First-principles data

| compound | space group | case | functional | remark | result | lab value |
|---|---|---|---|---|---|---|
| SnGe | #12 | biaxial ε∥ = +4.5%, (010) plane | GFN1-xTB (tight binding) | - | cell volume per atom 20.4 Å^3/atom | - |
| SnZn2GeO6 | #146 | biaxial ε∥ = -1%, (0001) plane | rVV10+U | - | calculated band gap Eg 1.99 eV | - |
| Ruddlesden–Popper TiLaLiO4 | - | - | PBE | - | cell volume per atom 12.5 Å^3/atom | volume 12.28 Å³/atom (diffraction) |
| Fe2CoPt2Cu3 | Pmm2 | - | PET-OMat-S (machine-learned potential) | - | heat of formation -0.05 eV atom⁻¹ | - |
| Sb2V4O11 | #12 | - | r²SCAN | - | net spin moment 0.23 μB/atom | - |
| Ta2HfV2C5 | #71 | +1.6% biaxial strain parallel to (010), zero out-of-plane strain | PBEsol | - | elastic strain energy 11.77 meV atom⁻¹; ⟨σ∥⟩ (tension positive) 11.61 GPa | - |
| CuPb2O2Br | #166 | - | MACE-MPA-0 (machine-learned potential) | - | elastic tensor component C44 12.27 GPa; VRH Poisson's ratio 0.398; longitudinal wave velocity of the polycrystalline aggregate 3.185 km/s; transverse wave speed cT in a polycrystalline solid 1.311 km/s; Debye temperature (elastic) 154.5 K | - |
| PtTiS4 | #10 | - | PET-OMat-S (machine-learned potential) | doubtful: it includes the strain energy of another functional's geometry | heat of formation -0.75 eV atom⁻¹ | - |